compound  space group  method  enthalpy of formation [eV/atom]  measured
HoIr  Pm-3m  optB86b-vdW  -0.89  formation enthalpy -161 kJ/mol (298 K, high temperature calorimetry)
Heusler Pd$_2$ZrSn  -  BEEF-vdW  -0.70  -
cotunnite-type PbBr$_2$  Pnma, #62  vdW-DF2  -1.01  formation enthalpy -278.7 kJ/mol, or -0.9628 eV/atom (standard enthalpy quoted from a thermochemical table)
Lu$_5$Si$_3$  P6$_3$/mcm, #193  r2SCAN+D3  -0.79  -